CaCuSb [No. 194]
functional: DFT-r2SCAN
unit cell dimension a: 4.438 Å
c: 8.253 Å
density: 5.318 g/cm^3
mean nearest-neighbour distance: 2.805 Å
measured: a = 4.451, c = 8.146 Å (diffraction)

FrCsAu6Se4 [C2/m], +1.6% biaxial strain in the (010) plane
functional: DFT-HSE06
unit cell dimension a: 16.42 Å
length of lattice vector b: 6.334 Å
c: 11.73 Å
density: 7.244 g/cm^3
mean nearest-neighbour distance: 2.690 Å
shortest center-to-vertex distance in the Se coordination polyhedron: 2.439 Å

Ca2ZnWO6 [R3]
functional: DFT-PBEsol
unit cell dimension a: 5.500 Å
c: 13.58 Å
density: 5.955 g/cm^3
mean nearest-neighbour distance: 2.010 Å

Ti₂SnPtSe₈ [No. 10]
functional: r2SCAN+D3(BJ)
unit cell dimension a: 6.376 Å
length of lattice vector b: 3.667 Å
c: 11.82 Å
density: 6.256 g/cm^3
mean nearest-neighbour distance: 2.563 Å
lattice parameter β (conventional cell): 90.90 deg

FeS [No. 187], at 3 GPa
functional: DFT-PBEsol
remark: not the ground state
unit cell dimension a: 3.130 Å
density: 5.903 g/cm^3
mean nearest-neighbour distance: 2.321 Å
shortest center-to-vertex distance in the Fe coordination polyhedron: 2.321 Å
longest center-to-vertex distance in the Fe coordination polyhedron: 2.321 Å
volume change: -2.849 %
measured: FeS (phase not stated) at ambient pressure: density = 4.8 g/cm³ (298 K)

AlB2-type MoB₂, uniaxially strained by +1% along [11̄00]
functional: DFT-r2SCAN
unit cell dimension a: 3.040 Å
c: 3.304 Å
density: 7.421 g/cm^3
mean nearest-neighbour distance: 1.966 Å
shortest center-to-vertex distance in the B coordination polyhedron: 1.747 Å
longest center-to-vertex distance in the B coordination polyhedron: 1.757 Å
measured: unstrained MoB2 (AlB2 type, P6/mmm): a = 3.05, c = 3.113 Å, density = 7780 kg/m³

ZnRhSi₂ [No. 129]
functional: DFT-r2SCAN
unit cell dimension a: 3.560 Å
c: 9.162 Å
density: 6.420 g/cm^3
mean nearest-neighbour distance: 2.445 Å

Pt₂Ni₃Al₅ [No. 123]
functional: DFT-r2SCAN
unit cell dimension a: 2.950 Å
c: 14.71 Å
density: 9.094 g/cm^3
mean nearest-neighbour distance: 2.523 Å

WGe₂ [No. 180]
functional: DFT-r2SCAN
unit cell dimension a: 4.809 Å
c: 6.774 Å
density: 12.08 g/cm^3
mean nearest-neighbour distance: 2.649 Å
shortest interatomic distance involving W: 2.652 Å
measured: WGe2 (MoSi2 type, I4/mmm): density = 12.1 g/cm³ (X-ray density, Ge-rich limit of homogeneity range, X-ray powder diffraction)

Y₂GaAlN₄ [No. 12], uniaxially strained by -1% along [010]
functional: DFT-HSE06
unit cell dimension a: 10.39 Å
length of lattice vector b: 3.204 Å
c: 5.634 Å
density: 5.942 g/cm^3
mean nearest-neighbour distance: 2.209 Å
shortest center-to-vertex distance in the N coordination polyhedron: 2.147 Å

Sr₂CdGeN [No. 11], under biaxial strain of -3% in the (001) plane
functional: DFT-r2SCAN
unit cell dimension a: 7.363 Å
length of lattice vector b: 3.722 Å
c: 9.172 Å
density: 5.170 g/cm^3
mean nearest-neighbour distance: 2.407 Å
shortest center-to-vertex distance in the Cd coordination polyhedron: 2.155 Å

C4H6N4O3S2 [P-1], at 2 GPa
functional: HSE06+D3
unit cell dimension a: 5.106 Å
length of lattice vector b: 8.639 Å
c: 8.968 Å
density: 2.000 g/cm^3
mean nearest-neighbour distance: 1.219 Å
shortest center-to-vertex distance in the H coordination polyhedron: 1.021 Å
measured: C4H6N4O3S2 (P-1): a = 5.282, b = 8.929, c = 9.352 Å (single crystal, 100 K, single-crystal X-ray diffraction, on the paper's own axes)